Calculated properties

formula  symmetry  system  method  result  measured
Al2CoMn5Ta4  C2/m  -  r2SCAN  lead of the lowest order, collinear or not, over parallel spins 87 meV per magnetic atom  -
chromium selenide bromide (CrSeBr)  P-3m1  -  r2SCAN+rVV10  shear modulus 19 GPa; Young's modulus 48 GPa  -
YAl3S6  C2/c  -  r2SCAN+rVV10  density 2.98 g/cm³; energy above competing phases 27 meV/atom; cohesive energy 4.94 eV/atom  -
Hf4S5  Pmn21  -  r2SCAN+rVV10  density 8.79 g/cm³; energy above competing phases 27 meV/atom; cohesive energy 6.42 eV/atom; states at Fermi level 0.20 per eV per atom  -
chromium thiophosphate (CrPS4)  C2/m  -  r2SCAN+rVV10  formation energy -0.6 eV per atom  -
NiBaN  Pnma  -  r2SCAN  bulk modulus 62 GPa  -
PbBa3Po3Te  Pm-3m  -  HSE06 with spin-orbit coupling  narrowing of HSE06's band gap by spin-orbit coupling 1.46 eV  -
Sr2O4  C2/m  -  r2SCAN  density 3.90 g/cm³; energy above competing phases 216 meV/atom; cohesive energy 4.37 eV/atom  Sr2O4 (tetragonal, I4/mmm): density 4.78 g/cm³ (298 K)
Co3Si (0 1 0) surface  Cmcm  -  r2SCAN  work function 4.7 eV  -
Bi3Ba5  P63/mcm  -  r2SCAN+rVV10  formation energy -1.2 eV per atom  -
NaAgO2  C2/m  -  r2SCAN  density 5.24 g/cm³; cohesive energy 3.20 eV/atom  -
GaInMgSe4 (1 0 3) surface  I-4  -  r2SCAN+rVV10  surface energy 0.7 J/m²  -
Zn2LiO2F  Cmc21  -  derived from G0W0 from HSE06  widening of HSE06's gap by G0W0 1.40 eV  -
Pt2K2Rb7C4I5  C2/m  -  r2SCAN+rVV10  formation energy -0.9 eV per atom  -
Co6Ga5Ge  Cmmm  -  r2SCAN  density 9.17 g/cm³; energy above competing phases 24 meV/atom; cohesive energy 4.02 eV/atom; states at Fermi level 0.26 per eV per atom  -
Mn4NbHf (11-21) surface  P63mc  -  PBEsol  surface energy 3.2 J/m²  -
lithium aluminium hydride (LiAlH4)  P21/c  (0 1 0) facet  r2SCAN  surface energy 0.5 J/m²  -
AgNi3As3  P21/m  -  PET-MAD, harmonic, on a structure that the potential relaxed and DFT didn't  lowest optical phonon at Γ (negative if imaginary) by a learned potential 16 cm⁻¹; highest phonon at Γ without the LO shift by a learned potential 297 cm⁻¹; lowest phonon among the waves that double the cell (negative if imaginary) by a learned potential -8 cm⁻¹; most imaginary phonon (negative, or 0 if there is none) by a learned potential -8 cm⁻¹; top of the phonon spectrum by a learned potential 297 cm⁻¹  -
nickel(II) oxide (NiO)  P63/mmc  -  HSE06  theoretical band gap 4.4 eV  NiO (rocksalt (cubic), Fm-3m): band gap 4.3 eV
Ni10Ge3O16  R-3m  -  r2SCAN+U  volume 10 Å³ per atom  -
ScTi2N2  Immm  (001) surface  r2SCAN  work function 2.5 eV  -
MoIn2O5  C2/c  -  r2SCAN  formation energy -1.8 eV per atom  -
Zn3NiS5  P21  -  r2SCAN+rVV10  volume 18 Å³ per atom  -
GaAgGe2As4  I-4  -  r2SCAN+rVV10  shear modulus 35 GPa; Young's modulus 90 GPa  -
PdTe5  P2/m  -  r2SCAN+rVV10  density 7.19 g/cm³; energy above competing phases 29 meV/atom; cohesive energy 2.97 eV/atom; states at Fermi level 0.38 per eV per atom  -
AgAcOSe (1 0 1) surface  P4/nmm  -  r2SCAN  surface energy 0.8 J/m²  -
VTi2 (20-21) surface  P-3m1  -  r2SCAN+D4  work function 3.4 eV  -
ZnHgF4  Cmc21  -  HSE06  theoretical band gap 3.8 eV  -
CaFeIn3O4  C2/m  -  r2SCAN  volume 14 Å³ per atom  -
CaScSiO4F  P212121  -  r2SCAN  density 3.38 g/cm³; cohesive energy 6.38 eV/atom  -
IrScSbTe5  R3m  -  r2SCAN+rVV10  formation energy -0.6 eV per atom  -
Mn3P  I4/mmm  -  r2SCAN  density 6.85 g/cm³; energy above competing phases 164 meV/atom; cohesive energy 3.52 eV/atom; states at Fermi level 0.50 per eV per atom  Mn3P (I-4): density 6.7 g/cm³